[DFT-HSE06] Cs2AuBr7 [I4/mmm]: mean electron effective mass = 0.52 electron masses
[PET-OMAD-S (machine-learned potential)] Nb3Ga2C(0 0 1) surface [P4_132, no. 213], 5.3 Å film: surface energy = 2.45 J/m²
[DFT-r2SCAN] BaCu2Si(10-10) surface [P6_3/mmc, no. 194], 7.2 Å film: work function = 2.66 eV
[DFT-r2SCAN] La2AgP2O [C2/m, no. 12], substitutional cadmium on the silver site, 1 in 6: lattice constant a = 15.23 Å, lattice constant b = 4.345 Å, lattice constant c = 10.27 Å, mean distance from the doped site to its 3 nearest neighbours = 2.538 Å, change in volume per atom = 0.365 %
[DFT-r2SCAN] YAgSnPbS4 [P2/m, no. 10] (remark: doubtful): hole mass (harmonic mean over directions) = 0.300 m_e
[SevenNet-l3i5 (machine-learned potential)] Ta2WMoS8 [P3m1], V substituting for Ta (site 1 of 2), 1 in 6 (remark: doubtful: it includes the strain energy of another functional's geometry): substitution energy = 0.52 eV
[DFT-PBEsol] Na2Ga2GeSe6 [Fdd2], neutral Na vacancy, 44-atom cell: net spin moment of the cell = 1 μB, largest spin moment on one atom = 0.314 μB
[DFT-r2SCAN] KMnO4 [Pnma, no. 62]: volume = 15.7 Å³ per atom [experiment: volume 16.20 Å³/atom (diffraction)]
[PET-MAD-S 1.6 (machine-learned potential)] Mg4AgIn5 [P4/mmm, no. 123]: lowest optical phonon at the zone centre (negative if imaginary) = 20.41 cm⁻¹
[PET-OMat-S (machine-learned potential)] Sr2CuCrO3S [P4/nmm], (100) surface, 7.7 Å film: surface energy = 0.77 J/m²
[DFT-r2SCAN] FeCo2Ni [P3m1, no. 156], substitutional chromium on the iron site (next to 9 Fe and 3 Ni), 11.1% Cr (remark: doubtful): lattice constant a = 2.486 Å, lattice constant c = 24.58 Å, mean distance from the doped site to its 12 nearest neighbours = 2.528 Å, change in volume per atom = 0.411 %
[DFT-r2SCAN] La8SiBi5 [I-4, no. 82], neutral silicon antisite on the bismuth site (site 2 of 2), 28-atom cell: mean outward shift of the defect site's first shell of neighbours = -0.151 Å, largest shift of a host atom = 0.329 Å
[PBEsol+DMFT] Ba2V3O9 [P2_1, no. 4], substitutional potassium on the barium site (10-fold site), 1 in 4: largest lasting moment of a d shell in the paramagnet = 0.998 μB, largest instantaneous moment of a d shell = 1.642 μB
[DFT (LDA)] Mg2PbF6 [P-31m] (remark: doubtful: it includes the strain energy of another functional's geometry): formation energy = -3.38 eV per atom
[DFT-HSE06] ordered MgIn4.5Ga0.5 [P4/mmm, no. 123], neutral indium monovacancy (site 3 of 4), 24-atom cell: density of states within about 0.4 eV of the Fermi level = 0.386 states/eV per atom
[DFT-HSE06] Ca2MgS3 [Immm]: formation energy = -2.02 eV per atom
[DFT-PBEsol] Nb6C5N(10-10) surface [P-31m, no. 162], 13.8 Å film: calculated band gap = 0.00 eV
[DFT-HSE06] ordered Al1.5InGa0.5NAs2 [Cm, no. 8]: calculated band gap = 0.00 eV
[WC] Y2Pd4Sn(10-11) surface [R-3m, no. 166], 11.6 Å film: density of states within about 0.2 eV of the Fermi level = 0.538 states/eV per atom
[r2SCAN+D3(BJ)-ATM] ordered Cd0.6Hg0.2Zn0.2S(11-20) surface [R3m, no. 160], 8.1 Å film: ionization potential = 6.15 eV
[LDA+U] LiFeSnPbO6 [R3, no. 146] (remark: doubtful: the result may owe much to the strain of another method's geometry): net magnetic moment = 0.42 μB per atom
[DFT-PBEsol] SrPdZnGa2 [I-4m2, no. 119], neutral zinc antisite on the palladium site, 25-atom cell, from the pure elements: formation energy = 0.63 eV
[DFT-r2SCAN] FeCo3(1 0 0) surface [I4/mmm, no. 139], 7.0 Å film: surface energy = 2.50 J/m²
[DFT-HSE06] willemite-II Si3N4, substitutional carbon on the nitrogen site, 1 in 16 (remark: doubtful): calculated widest gap near the Fermi level = 2.646 eV [experiment: undoped Si3N4 (amorphous): band gap 5.0 eV (stoichiometric)]